First-principles data

At the vdW-DF2 level, A15 Ti3Ir (No. 223) shows an E_form of -0.6 eV atom⁻¹.
At the revTPSS level, α-ZrCr2 shows a spin contribution to the Cr magnetic moment of 0.00 Bohr magnetons.
According to HSE06, zinc aluminate spinel (No. 227) (single point on the r2SCAN geometry) has a calculated band gap of 6.0 eV.
At the DD-r²SCANH with spin-orbit coupling level, TlInP2Se6 (No. 2) (based on the r²SCAN-rVV10 crystal structure) shows a calculated direct band gap of 2.52 eV.
Experiment gives Be2C (Fm-3m) a volume of 6.77 Å³/atom (diffraction). At the BLYP level, antifluorite diberyllium carbide shows a mean atomic volume of 7 Å³/atom.
In the lab, NaSbS2 (alloy, Fm-3m) shows a smallest direct gap of 2.0 eV (film, optical absorption). According to PBEsol-1/2, monoclinic sodium metathioantimonite (No. 15) (single point on the r2SCAN geometry) has a calculated direct band gap of 1.92 eV.
When NaFeO2 (Pna21) is measured, the formation enthalpy is -698.3 kJ/mol (orthorhombic, 298 K). At the HSE06+D3 level, NaFeO2 (Pna21) shows an E_form of -1.8 eV atom⁻¹.
Experimentally, BeSe (F-43m) has a = 5.139 Å (sphalerite, 298 K). At the BLYP level, B3 beryllium selenide shows a lattice parameter along the a axis of 5.242 Å.
Experiment gives HoFeO3 (Pnma) a size of the birefringence of 0.042 (orthorhombic perovskite, at 633 nm). At the PBE+D3 level, orthorhombic holmium ferrite (remark: of the electrons alone, at long wavelengths) shows an index of refraction (n) of 3.54 and a birefringence of 0.251.
Measurements on USi3 (Pm-3m) find a formation enthalpy of -31.6 kcal/mol (298 K). At the r²SCAN, corrected for spin-orbit coupling level, USi3 (Pm-3m) shows an E_form of -0.3 eV atom⁻¹.
At the rVV10 level, SrIn2As2 (No. 194) shows a bulk modulus of 43 GPa.
According to G₀W₀@PBE, defect chalcopyrite zinc gallium sulfide (single point on the r2SCAN geometry) has a calculated band gap of 3.7 eV.
As measured, Li2In2SiSe6 (Cc) has a volume of 25.07 Å³/atom (296 K, diffraction). At the r2SCAN level, Li2In2SiSe6 (Cc) shows a mean atomic volume of 26 Å³/atom.
At the HSEsol level, tetragonal caesium superoxide shows a spin contribution to the O magnetic moment of 0.30 Bohr magnetons.
As measured, Ni2VGa (Fm-3m) has a = 5.806 Å (diffraction). According to revTPSS, Heusler Ni2VGa has a lattice parameter along the a axis of 5.723 Å.
According to HSE06, C14 ScMn2 has a net magnetization of 0.0 μB per atom.
At the r²SCANh level, K2ZnSn2Se6 (No. 130) (based on the r²SCAN-rVV10 crystal structure) shows a calculated direct band gap of 2.54 eV.
At the revPBE level, LaNiO2 (No. 123) shows a shear modulus (isotropic average) of 57.9 GPa, a tensile modulus (isotropic) of 152 GPa, a Poisson's ratio (polycrystalline average) of 0.315, a stiffness matrix element C11 of 266 GPa, a stiffness matrix element C12 of 122 GPa and a stiffness matrix element C13 of 61.4 GPa.
When Gd5Si3 (P63/mcm) is measured, a = 8.513, c = 6.421 Å (diffraction). At the LAK level, Gd5Si3 (No. 193) shows a lattice parameter along the a axis of 8.670 Å and a c-axis lattice parameter of 6.459 Å.
Measurements on CaTaO2N (alloy, Pnma) find a band gap of 2.6 eV. At the G₀W₀@r²SCAN level, calcium tantalum oxynitride (No. 26) (single point on the r2SCAN geometry) shows a calculated direct band gap of 2.98 eV.
According to optB86b-vdW, barium manganese arsenide (No. 139) has an E_form of -0.7 eV atom⁻¹.
At the revPBE level, C15 ZrMo2 shows a net magnetization of 0.0 μB per atom.
In experiments on SbF3 (Ama2), a = 7.26, b = 7.46, c = 4.95 Å (single crystal, single-crystal diffraction, on the paper's own axes). At the RPBE level, Swarts reagent (No. 40) shows a lattice parameter along the a axis of 7.391 Å, a lattice constant b of 8.726 Å and a c-axis lattice parameter of 5.651 Å.
According to r2SCAN, alpha-TiAu has an E_coh of 4.52 eV atom⁻¹.
At the RPBE level, CdSb-type zinc monoarsenide shows an E_form of -0.1 eV atom⁻¹.
According to vdW-DF-cx, FeV2O4 (Fd-3m) has a stiffness matrix element C33 of 236 GPa, a stiffness matrix element C44 of 50.5 GPa and a stiffness matrix element C66 of 50.5 GPa.
In the lab, LiFePO4 (Pnma) shows a formation enthalpy of -2.393 eV/atom (high-temperature drop calorimetry). According to BEEF-vdW, lithium ferrophosphate (No. 62) has an E_form of -2.0 eV atom⁻¹.
Experimentally, AlP (F-43m) has an electronic permittivity of 7.5 (sphalerite, derived from refractive index measurements). According to B3LYP, zinc-blende aluminum monophosphide has an ε_inf of 7.05.
Experimentally, Mg2Pb (Fm-3m) has a formation enthalpy of -53 kJ/mol. At the r²SCAN+rVV10 level, antifluorite dimagnesium plumbide shows an E_form of -0.2 eV atom⁻¹.
Experiment gives RbC8 (Fddd) a = 4.926, b = 8.532, c = 22.471 Å (X-ray diffraction, on the paper's own axes). At the B3LYP level, stage-1 rubidium graphite shows a lattice parameter along the a axis of 4.955 Å, a lattice constant b of 8.578 Å and a c-axis lattice parameter of 23.330 Å.
In experiments on Mg2SiO4 (Pnma), a = 10.193, b = 5.977, c = 4.752 Å (296 K, diffraction, on the paper's own axes). At the SCAN level, forsterite (dimagnesium silicate) (No. 62) shows a lattice parameter along the a axis of 10.146 Å, a lattice constant b of 5.946 Å and a c-axis lattice parameter of 4.736 Å.
According to PBE+U, BaFeF4 (No. 36) has a low-frequency dielectric constant of 13.